We ran DFT-PBEsol on lithia in No. 225 (remark: without LO-TO splitting) and found that its highest phonon wavenumber at q = 0 (without LO–TO splitting) is 537 cm^-1. As measured, it has a highest zone-centre phonon of 520 cm⁻¹ (antifluorite, powder, Raman spectroscopy).
We ran MS0 on Mg3Cu2In in P4/mmm and found that its DOS near EF (about ±0.2 eV) is 0.293 states/eV per atom.